{"compound": "In₂MnO₄", "space_group": "Fd-3m, cubic", "method": "r2SCAN+U", "magnetic moment [μB/atom]": 0.00}
{"compound": "delafossite CuTaN2", "space_group": "R-3m", "method": "r2SCAN+rVV10", "volume [Å³/atom]": 12.3, "lab value": "volume 12.38 Å³/atom (293 K, diffraction)"}
{"compound": "NiLiO₂", "space_group": "C2/m, monoclinic", "method": "r2SCAN+U+rVV10", "volume [Å³/atom]": 8.1}
{"compound": "MoO(P2O7)", "space_group": "P1", "method": "PBEsol, harmonic", "lowest optical phonon at Γ (negative if imaginary) by PBEsol [cm⁻¹]": 92, "highest phonon at Γ without the LO shift by PBEsol [cm⁻¹]": 1274, "lowest phonon among the waves that double the cell (negative if imaginary) by PBEsol [cm⁻¹]": 33, "most imaginary phonon (negative, or 0 if there is none) by PBEsol [cm⁻¹]": 0, "top of the phonon spectrum by PBEsol [cm⁻¹]": 1301, "mean phonon frequency by PBEsol [cm⁻¹]": 499}